| compound | symmetry | case | method | remark | result | measured |
|---|---|---|---|---|---|---|
| MgSiPBi | No. 24 | - | r2SCAN | - | mean electron effective mass 0.16 electron masses | - |
| In5AlP4Sb2 | No. 156 | under uniaxial strain of -1.5% in the [1-100] direction | r2SCAN | - | lattice constant a 4.231 Å; lattice constant c 21.14 Å; density 4.858 g/cm³; mean distance to the nearest neighbour 2.566 Å; shortest distance from Al to its first shell of neighbours 2.363 Å; longest distance from Al to its first shell of neighbours 2.547 Å | - |
| Sr2Tl3GaP4 | No. 8 | - | PET-MAD-S 1.6 (machine-learned potential) | - | bulk modulus 51 GPa | - |
| ordered Ba0.5Ca0.5F | No. 166 | under uniaxial strain of -0.8% in the [11-20] direction | PBEsol | without LO-TO splitting | highest zone-center phonon frequency 310 cm⁻¹ | - |
| ordered GaP0.25As0.75 | No. 121 | - | LDA | - | computed smallest direct gap 0.809 eV | GaP0.25As0.75 (alloy, F-43m): band gap 1.72 eV (film, photoluminescence) |
| Ca4O3F2 | No. 12 | - | LDA | - | computed smallest direct gap 3.981 eV | - |
| sphalerite (ZnS) | - | under uniaxial strain of -1% in the [001] direction | r2SCAN | - | static dielectric constant 8 | unstrained ZnS (sphalerite, F-43m): static permittivity 8.3 (mineral) |
| RbBeCl3 | Cmc21 | - | r2SCAN+D3(BJ) | - | computed band gap 6.1 eV | - |
| PbSe2 | No. 140 | under uniaxial strain of -0.75% in the [100] direction | PBEsol | without LO-TO splitting | highest zone-center phonon frequency 259 cm⁻¹ | - |
| BaScSiF | No. 129 | - | PET-MAD-S 1.6 (machine-learned potential) | - | lowest optical phonon at the zone centre (negative if imaginary) 63.96 cm⁻¹ | - |
| Ga2AsSb | P3m1 | -1.2% uniaxial strain along [11-20] | r2SCAN | - | energy relative to the unstrained cell 1.019 meV/atom; uniaxial stress, positive in tension -1.084 GPa | - |
| NaIO3 | No. 161 | - | r2SCAN | - | highest zone-centre vibration of the computed cell 791.6 cm⁻¹ | - |
| Au2In2Se3S | No. 6 | - | rVV10 | - | computed smallest direct gap 1.481 eV | - |
| Ti2Pd2GeSi | No. 160 | +1.2% isotropic strain within the (0001) plane | r2SCAN | - | lattice constant a 4.207 Å; lattice constant c 40.41 Å; density 6.585 g/cm³; mean distance to the nearest neighbour 2.533 Å; shortest distance from Pd to its first shell of neighbours 2.504 Å; longest distance from Pd to its first shell of neighbours 2.580 Å | - |
| BaSrCaAs2 | No. 36 | - | PBEsol | - | mean electron effective mass 0.35 electron masses | - |
| SrPdO3 | No. 182 | - | SG4 | - | static dielectric constant 11 | - |
| Cs2ZrBrCl5 | No. 8 | - | r2SCAN | - | density 3.500 g/cm³; mean distance to the nearest neighbour 2.763 Å; lattice constant a 12.86 Å; lattice constant b 7.397 Å; lattice constant c 6.126 Å; β of the conventional cell 90.62 ° | - |
| PbSiO4 | No. 13 | in the SnSiO4 lattice | M05 | - | computed band gap 4.3 eV | - |
| Mg4LaAg | No. 123 | - | r2SCAN | - | computed band gap 0.0 eV | - |
| ZnPd2Al4 | No. 65 | - | PBEsol | - | bulk modulus 126 GPa | - |
| Li2InAlSe4 | No. 82 | - | DD-RSH-CAM | - | computed band gap 3.8 eV | - |
| BaSr2La4O9 | No. 146 | - | MACE-MPA-0 (machine-learned potential) | - | formation energy -3.2 eV per atom | - |
| HgBe4S5 | No. 119 | under uniaxial strain of -3% in the [110] direction | PET-OMAD-S+D3(BJ) (machine-learned potential) | - | volume 15 Å³ per atom | - |
| CsHF2 | No. 166 | - | LDA | doubtful: it includes the strain energy of another functional's geometry | formation energy -2.5 eV per atom | CsHF2 (I4/mcm): formation enthalpy -923.9 kJ/mol (298.15 K, evaluated thermochemical table) |